Computed values

Q: What does DFT (LDA) give for a sheet of GeSSe (space group P2/m) (2 layers)?
A: The work function is 5.73 eV.

Task: estimate the DFT-PBEsol result for N incorporated on the O sublattice (NO) (6-fold site) in A-type yttrium oxide (space group P-3m1, trigonal) (N doping level: 5.56%).
Answer: net spin moment of the cell 1 μB and largest spin moment on one atom 0.688 μB

Task: estimate the DFT-r2SCAN result for PbSb2O6-type strontium metaantimonate (space group P-31m, trigonal).
Answer: calculated widest gap near the Fermi level 3.247 eV and calculated gap between filled and empty levels 3.247 eV
Experimentally, it has a band gap of 5.0 eV (powder, optical).

Q: What does DFT-PBE give for a neutral H interstitial in ScZnSi (space group P-6m2) (36-atom cell, from the pure elements)?
A: The defect formation energy is -0.04 eV.